| Compound | Space group | Case | Functional | Remark | Result | measured |
|---|---|---|---|---|---|---|
| ordered W0.5Mo0.5Se1.5Te0.5 | P-3m1, no. 164 | substitutional In on the W site, 16.7% In-doped | rev-vdW-DF2 | doubtful | net spin moment of the cell 0.204 μB; largest spin moment on one atom 0.046 μB | - |
| Sc3Ti5N8 (scandium titanium nitride) | R-3m, no. 166 | - | HSE06 hybrid DFT | - | density of states within about 0.4 eV of the Fermi level 0.264 states/eV per atom; shear modulus (Hill average) 202.4 GPa; Young's modulus (Hill average) 487.3 GPa; elastic constant C11 542.6 GPa; elastic constant C12 139.3 GPa; elastic constant C13 139.4 GPa | - |
| Sc2Te3 (scandium telluride) | Fddd, no. 70 | (100) surface plane, 8.1 Å slab | DFT-LDA | - | electron affinity 4.67 eV | - |
| intermetallic CuSn2 | Fm-3m, no. 225 | (110) surface plane, 11.3 Å slab | DFT-LDA | doubtful: it includes the strain energy of another functional's geometry | surface energy 0.71 J/m2 | - |
| Hf4Co7Ge6 (hafnium cobalt germanide) | Im-3m, no. 229 | substitutional vanadium on the Co site (6-fold site), 14.3% V-doped | WC | doubtful: the average over energy may be far from the value at the Fermi level itself, and can even change the other way | density of states within about 0.4 eV of the Fermi level 0.754 states/eV per atom | - |
| perovskite LaNiO3 | R-3c, no. 167 | - | DFT (PBEsol) | - | density of states within about 0.4 eV of the Fermi level 0.423 states/eV per atom; largest spin moment on one atom 0.000 μB | - |
| Sc2IrInO8 (scandium iridium indium oxide) | Cmmm, no. 65 | - | MS-PBEl | - | density of states within about 0.4 eV of the Fermi level 0.424 states/eV per atom | - |
| intermetallic V2Ni13 | P-1, no. 2 | - | DFT (PBEsol) | - | formation energy -0.14 eV/atom | - |
| Pb3SeTe2 | Pmmn, no. 59 | (100) surface plane, 4.5 Å slab | HSE06 hybrid DFT | - | electron affinity 3.27 eV | - |
| NiSiSe | Pca21, no. 29 | (010) surface plane, 11.4 Å slab | HSE06 hybrid DFT | - | computed band gap 0.56 eV | - |
| ordered Mg0.25Cd0.75S0.25Te0.75 | P3m1, no. 156 | (11-20) surface plane, 11.1 Å slab | N12-SX | - | ionization potential 5.61 eV | - |
| Ni3Pd3InSn | Pm | - | DFT (PBEsol) | - | volume 14.2 Å³/atom | - |
| ZrPdAs (zirconium palladium arsenide) | P63/mmc, no. 194 | substitutional Y on the Zr site (site 1 of 2), 1-in-16 replacement | r2SCAN+D3(BJ)-ATM | - | substitution energy -1.22 eV | - |
| intermetallic Ca4Zn3Sn | R-3m, no. 166 | - | PET-MAD-S 1.6 (machine-learned potential) | - | lowest optical phonon at the zone centre (negative if imaginary) 66.10 cm⁻¹ | - |
| intermetallic Mg3ZrIr4 | P4/mmm, no. 123 | - | HSE12s | - | density of states within about 0.4 eV of the Fermi level 0.285 states/eV per atom | - |
| intermetallic PtAg3 | Pm-3m, no. 221 | substitutional Ni on the Ag site, 1-in-24 replacement | r2SCAN meta-GGA | - | lattice constant a 4.038 Å; mean distance from the doped site to its 12 nearest neighbours 2.808 Å; change in volume per atom -1.031 % | - |
| intermetallic NbW2Cu2Al4 | C2/m, no. 12 | - | DFT (PBEsol) | - | computed band gap 0.00 eV | - |
| intermetallic Mn2Al | I4/mmm, no. 139 | - | r2SCAN meta-GGA | - | lattice constant a 2.774 Å; lattice constant c 8.801 Å | - |
| Zr2Ni2GeSb | Fdd2 | Hf substituting for Zr, 1 in 8 | optB88-vdW | doubtful: it includes the strain energy of another functional's geometry | substitution energy 0.09 eV | - |
| CdZn2S2Te | P3m1, no. 156 | (11-20) surface plane, 4.1 Å slab | r2SCAN+D3(BJ) | - | surface energy 0.40 J/m2 | - |
| Ta4ZnC2P | P-6m2, no. 187 | substitutional Ge on the C site, 1-in-8 replacement | r2SCAN meta-GGA | - | density of states within about 0.4 eV of the Fermi level 0.321 states/eV per atom | - |
| SrTeO4 | C2/c, no. 15 | - | N12 | - | elastic Debye temperature 378.9 K | - |
| intermetallic Ir3Co4Pt | P4mm, no. 99 | - | r2SCAN meta-GGA | - | density of states within about 0.4 eV of the Fermi level 1.083 states/eV per atom; spin polarisation near the Fermi level -26.04 %; largest spin moment on one atom 2.094 μB | - |
| intermetallic MnNiSn | F-43m, no. 216 | (110) surface plane, 10.2 Å slab | r2SCAN+rVV10 | doubtful | spin polarisation near the Fermi level 8.31 % | - |
| intermetallic W2IrCo | P4/mmm, no. 123 | neutral Co-on-Ir antisite defect, 32-site supercell, all Δμ = 0 relative to the elemental phases | r2SCAN meta-GGA | - | formation energy 1.12 eV | - |
| TmFe4Cu3O12 (thulium iron copper oxide) | Im-3, no. 204 | - | r2SCAN meta-GGA | - | density of states within about 0.4 eV of the Fermi level 0.486 states/eV per atom; spin polarisation near the Fermi level -46.61 %; largest spin moment on one atom 3.163 μB | - |
| intermetallic RhPtPd2Ga2 | Pmc21, no. 26 | (110) surface plane, 3.6 Å slab | r2SCAN+SOC | doubtful: it includes the strain energy of another functional's geometry | surface energy 1.78 J/m2 | - |
| intermetallic CoNi2Sn4 | C2/m, no. 12 | (001) surface plane, 10.0 Å slab | GAM | doubtful: it includes the strain energy of another functional's geometry | surface energy 0.87 J/m2 | - |
| hexagonal VSi2 | - | - | PET-MAD-S 1.6 (machine-learned potential) | - | volume 12.4 Å³/atom | volume 12.82 Å³/atom (diffraction) |
| SiSe2 | P-4m2, no. 115 | free-standing 2D crystal, thickness of 2 layers | PET-OMat-S+D3(BJ) (machine-learned potential) | - | cleavage energy 0.32 J/m2 | - |
| intermetallic CoNi2Cu5 | R3m, no. 160 | - | PET-OMat-S (machine-learned potential) | - | lowest optical phonon at the zone centre (negative if imaginary) 46.32 cm⁻¹ | - |
| ramsdellite-type TiO2 | - | substitutional As on the O site (site 1 of 2), 1-in-16 replacement | PBEsol+SOC | doubtful: the moment doesn't fit the electron count, so bands are partly filled on this k-mesh | net spin moment of the cell 0.763 μB; largest spin moment on one atom 0.238 μB; largest orbital moment on one atom, in size 0.007 μB | - |